Computed values

Compound  Space group  Case  Theory  Remark  Result  observed
Ca₈Ge₁₅RuO₄₀  Pm  -  r2SCANh  -  calculated band gap with SOC 1.74 eV; calculated density 5.18 g cm⁻³; E_compound − E_competing phases 22 meV/atom  -
RbHf2SbS6  C2/m  -  r2SCAN  -  B_0 27 GPa  -
Cs2PtTe2S  P-1  -  r2SCAN  -  G 8 GPa; E 20 GPa  -
PbMo₂O₅(SeO₃)₂  P-1  -  r2SCAN+rVV10  -  E_form -1.57 eV per atom  -
Ag6Sn6WSb3Te16  R-3m  -  r2SCAN  -  calculated density 7.17 g cm⁻³; E_compound − E_competing phases 82 meV/atom; cohesive energy E_c 2.86 eV per atom; density of states at the Fermi level 0.44 per eV per atom  -
In₃SbS₂  Pmn2₁  -  r2SCAN+rVV10  -  B_0 41 GPa  -
Lu₂₇In₇ZrN₃₅  R3  temperature: 1600  PET-MAD  -  maximum minus minimum axial CTE (300–1600 K, uMLIP MD) 0.7 ppm/K  -
Ta₃SeI₄Br₃  P6₃mc  -  r2SCAN+rVV10  -  G 18 GPa; E 45 GPa  -
scheelite hafnium germanate  -  -  SCAN  -  E_form -2.80 eV per atom  -
Ti2Ir2PtZn  C2/m  -  r2SCAN  -  B_0 233 GPa  -
Ag₂Nb₃O₇F₃  Cc  -  HSE06  -  calculated minimum direct band gap 3.40 eV; calculated band gap with SOC 3.31 eV  -
CsInH₄ (001) surface  Pnma  -  r2SCAN  -  surface energy σ 0.10 J m-2  -
Ho8Ga15Sb  P-6m2  -  HSE06  -  calculated density 8.23 g cm⁻³; E_compound − E_competing phases 44 meV/atom  -
Zn₃Ga₂N₄ (10-10) surface  P6₃/mmc  -  r2SCAN  -  surface energy σ 1.56 J m-2  -
Zn₈P₂SeS₃Br₂  P-4  -  HSE06  -  calculated minimum direct band gap 2.70 eV; calculated band gap with SOC 2.64 eV  -
Ag₂CdSiTe₃Se  Cm  antimony replacing tellurium (Sb_Te)  r2SCAN+rVV10, against HSE06's band edges  -  min(E_T − E_V, E_C − E_T) for the deepest defect level 0.48 eV; depth of the impurity acceptor level above the top of the valence band 0.48 eV  -
B4 zinc monoxide  -  -  HSE06  -  V/N 11.9 A^3/atom  volume 11.90 Å³/atom (293 K, diffraction)
Rb₃Nb₈O₁₂  I4mm  -  r2SCAN  the magnetic order is undecided  maximum on-site magnetic moment 0.17 Bohr magnetons; magnetisation μ_0M 0.03 T; abs(P(E_F)) 2 %  -
As2Te2Se  R-3m  (0001) surface  r2SCAN+rVV10  -  surface energy σ 0.18 J m-2  -
Y₃ZrPt₁₂  P4/mmm  -  r2SCAN  -  E_form -1.08 eV per atom  -
Hf₆AgC₄S₄  P2/m  -  r2SCAN  -  magnetization M 0.00 Bohr magnetons per atom  -
WC-type molybdenum monophosphide  -  -  r2SCAN  -  calculated density 7.31 g cm⁻³; E_compound − E_competing phases -114 meV/atom; cohesive energy E_c 5.22 eV per atom; density of states at the Fermi level 0.37 per eV per atom  density 7.5 g/cm³
La5AlS4  I4/m  -  PBEsol  -  magnetization M 0.00 Bohr magnetons per atom  -
Dy₁₀TiSi₉O₃₄  Cm  -  r2SCAN  -  calculated density 5.69 g cm⁻³; E_compound − E_competing phases 44 meV/atom  -
Ag₂ZrSiO₅  Pnma  spin-paired calculation  r2SCAN  -  calculated band gap E_g 1.78 eV  -
GeV₂O₅ (001) surface  Cmcm  -  r2SCAN  -  workfunction 4.71 eV  -
W₇Te₂S₁₂  Cm  -  vdW-DF3-opt2  -  exfoliation energy per unit area 21.8 meV Å⁻²  -
NbTeSeI₂  P-1  hydrogen interstitial (Hᵢ)  the study of a defect (r2SCAN+rVV10, against HSE06's band edges)  -  defect formation energy (DFE) with E_F at the center of the band gap, under defect-favoring growth conditions 1.53 eV  -
NiZn2  P-62m  -  r2SCAN  -  B_0 140 GPa  -
Mg₂ZnO₃  P-3m1  -  r2SCAN+rVV10  -  magnetization M 0.00 Bohr magnetons per atom  -
Nd₃AsSe₃  I4₁32  -  a search for surface states (r2SCAN+rVV10)  4f levels left out  calculated surface band gap 0.61 eV  -
Ag3VO4  P-43n  -  r2SCAN  -  E_form -1.23 eV per atom  -